Simulation summary

rhombohedral Sb₄S₃SeTe₂ [R3m, No. 160] / r2SCAN+rVV10 / volume 27 Å³/atom
SiGe [P-6m2], at 6 GPa / M06-SX / volume 20 Å³/atom
tetragonal Rb₂HgGeSe₄ [I-42m, No. 121], (100) in-plane biaxial strain of -1% / rSCAN / volume 30 Å³/atom
tetragonal Pt₅Au intermetallic [P4/mmm, No. 123] / SG4 / volume 15 Å³/atom
TaNiSi [F-43m], -1% biaxial strain in the (001) plane / HISS / volume 14 Å³/atom
rhombohedral SnGeBi₂Se₅ [R3m, No. 160] / rVV10 / volume 29 Å³/atom
rhombohedral CsClF₆ [R-3m, No. 166] / PBEsol (remark: doubtful: two programs disagree under PBEsol) / volume 18 Å³/atom
trigonal lanthanum zirconium gold germanide (LaZrAu₂Ge₂) [P-3m1, No. 164] / SevenNet-0 (machine-learned potential) / volume 22 Å³/atom
CuAu-ordered Ga₀.₅Al₀.₅As [P-4m2, No. 115] / PET-OMat-S (machine-learned potential) / volume 24 Å³/atom
La2PBr2 [C2/m] / HSE06+D3(BJ) / volume 30 Å³/atom
monoclinic lanthanum scandium oxide (LaScO₄) [Cm, No. 8] / LC-ωPBE+SOC / volume 13 Å³/atom
ZnTi5 [P-6m2] / PBEsol / volume 16 Å³/atom
monoclinic SrMgCdInSn [C2, No. 5] / PBEsol / volume 27 Å³/atom
monoclinic Zn₄SSeTe₂ [Cm, No. 8], uniaxially strained by +1.5% along [010] / PBEsol / volume 24 Å³/atom
tetragonal scandium titanium gold carbide (Sc₂TiAuC) [P4/mmm, No. 123], under an applied pressure of 4 GPa / HSE06 / volume 16 Å³/atom
trigonal Rh₂CuAl₃ intermetallic [P3m1, No. 156] / HSE06 / volume 14 Å³/atom
tetragonal sodium magnesium phosphide (NaMgP) [P4/nmm, No. 129] / PBEsol / volume 21 Å³/atom
MnP-type tungsten phosphide, (010) in-plane biaxial strain of -2% / HSE06 / volume 14 Å³/atom; vs experiment: unstrained WP (Pnma): volume = 14.39 Å³/atom (diffraction)
monoclinic ordered InP₀.₅Sb₀.₅ [C2/m, No. 12] / HISS / volume 24 Å³/atom
hexagonal PtPd intermetallic [P-6m2, No. 187] / TPSS / volume 15 Å³/atom
trigonal barium strontium tantalum oxide (Ba₃SrTa₂O₉) [P-3m1, No. 164] / PET-OMat-S (machine-learned potential) / volume 16 Å³/atom; vs experiment: Ba3SrTa2O9 (P63/mmc): volume = 16.34 Å³/atom (diffraction)
tetragonal Y₃Ru₂Ag intermetallic [P4/mmm, No. 123] / r2SCAN+SOC / volume 21 Å³/atom
hexagonal BaBi intermetallic [P-6m2, No. 187] / PBEsol / volume 44 Å³/atom
tetragonal hafnium palladium copper silicide (HfPdCuSi₂) [I-4m2, No. 119] / LDA / volume 14 Å³/atom